With r2SCAN+D4, we obtain for TaSe (R-3m) a magnetic moment per atom of 0.00 Bohr magnetons per atom. Calculations on LaGaTe2 (P21/m) with r2SCAN yield a calculated density of 6.44 g/cc, an E_compound − E_competing phases of 39 meV/atom and a cohesion energy of 4.08 eV per atom. Calculations on the (113) surface of Nb3NiSi3 (C2/m) (no spin) with r2SCAN yield a surface energy per unit area of 1.98 J m-2. Calculations on the (001) surface of orthorhombic HfZr2N4 (#36) with r2SCAN yield a surface energy per unit area of 1.63 J m-2. With r2SCAN, we obtain for monoclinic Sr24Ca7RhO32 (#6) a magnetic moment per atom of 0.00 Bohr magnetons per atom. Calculations on Sb in dilute solid solution in tetragonal Nb7Ga24Sb (#123) with r2SCAN (remark: with the Sb on Ga) yield an impurity solution enthalpy of 1.56 eV, an E_sol(dopant) at the solubility limit of 1.82 eV, a volume change per dopant atom of 8.9 Å³ and a dopant–vacancy binding energy of 0.89 eV. Calculations on monoclinic Cu2HgGeSe2S2 (#5) with HSE06 yield a calculated smallest valence-to-conduction band separation at the same k-point of 0.75 eV and a calculated energy gap including spin-orbit interaction of 0.73 eV. With r2SCAN+rVV10, we obtain for rhombohedral AgSb15Si16Te48 (#146) a modulus of elasticity in shear of 13 GPa and a modulus of elasticity in tension of 33 GPa. Measurements on CdSe (F-43m) find a band gap of 1.67 eV (zincblende). Calculations on zinc-blende CdSe (F-43m) with DD-r2SCANH with spin-orbit coupling yield a calculated bandgap of 1.75 eV. Calculations on interstitial C in Pd2Pt8Zn (C2/m) with r2SCAN yield a binding energy of a single interstitial C atom of -1.63 eV, an effective volume of one added carbon atom of 8.7 Å³ and a change in total magnetization of the cell upon insertion of one C atom of 0.00 Bohr magnetons. With r2SCAN, we obtain for a V_N⁰ center in orthorhombic ThTaN3 (#62) a vacancy-induced change in total magnetic moment of 0.00 Bohr magnetons. With r2SCANh, we obtain for triclinic Ag8GaAl7O16 (#1) a volume per atom of 12.8 Å^3/atom. With r2SCAN+rVV10, we obtain for monoclinic Sr4Zr4O11 (#6) a compression modulus of 143 GPa. Calculations on the (111) surface of monoclinic UHfNb2C4 (#10) with r2SCAN yield a surface energy per unit area of 1.69 J m-2. With r2SCANh, we obtain for monoclinic GaAl35As18P18 (#6) a calculated density of 3.12 g/cc and an E_compound − E_competing phases of 9 meV/atom. With r2SCAN, we obtain for Zn2PN3 (Cmc21) a calculated density of 5.40 g/cc, an E_compound − E_competing phases of -202 meV/atom and a cohesion energy of 3.98 eV per atom. With r2SCAN, we obtain for tetragonal RuCuBe2 (#123) a modulus of elasticity in shear of 116 GPa and a modulus of elasticity in tension of 291 GPa. With r2SCAN, we obtain for the (10-11) surface of hexagonal Ti3Se3S (#176) a surface energy per unit area of 0.78 J m-2. With PBE0, we obtain for triclinic Pb8Ge7RuF48 (#2) (remark: the magnetic order is undecided) a maximum local moment m_max of 1.20 Bohr magnetons and a magnetisation μ0M of 0.02 T. Calculations on monoclinic Pb3TiO5 (#4) with r2SCAN yield a formation enthalpy of -1.94 eV per atom. With r2SCAN+rVV10, we obtain for the (120) surface of orthorhombic NbSeOF7 (#62) (remark: perhaps lowered by a distortion) a surface energy per unit area of 0.17 J m-2. With HSE06, we obtain for cubic Zn3BeTe4 (#215) a calculated smallest valence-to-conduction band separation at the same k-point of 2.72 eV and a calculated energy gap including spin-orbit interaction of 2.41 eV. With r2SCAN, we obtain for the (0001) surface of rhombohedral Sm2Co5Ga2 (#166) (spin polarization neglected) a work function of 2.70 eV. Calculations on the (001) surface of monoclinic CoIn31Sn16Se16 (#3) with r2SCAN+rVV10 yield a surface energy per unit area of 0.65 J m-2. Calculations on the (10-12) surface of GdZnGa (P63/mmc) with r2SCAN yield a work function of 3.60 eV. With r2SCAN+rVV10, we obtain for tetragonal TlNd4Te3 (#139) (remark: 4f moments left out) a magnetic moment per atom of 0.00 Bohr magnetons per atom. Calculations on the (101) surface of monoclinic Sc5O7 (#12) with r2SCAN+rVV10 yield a surface energy per unit area of 1.50 J m-2. Calculations on GdYPt (Pnma) with r2SCAN yield a surface energy for the energetically favored orientation and termination of 0.97 J m-2 and a Φ (lowest-energy face, lowest-energy termination) of 2.91 eV. In experiments on Sr4(CN2)N2 (Pnma), the volume is 18.72 Å³/atom (150 K, diffraction). Calculations on orthorhombic Sr4(CN2)N2 (#62) with r2SCAN yield a volume per atom of 18.8 Å^3/atom. With HSE06, we obtain for BaZr(BO3)2 (R-3) a calculated bandgap of 6.16 eV. With r2SCAN, we obtain for orthorhombic PuMnGe (#31) a magnetic moment per atom of 0.00 Bohr magnetons per atom. With HSE06, we obtain for tetragonal MgZrN2 (#141) a calculated bandgap of 1.60 eV.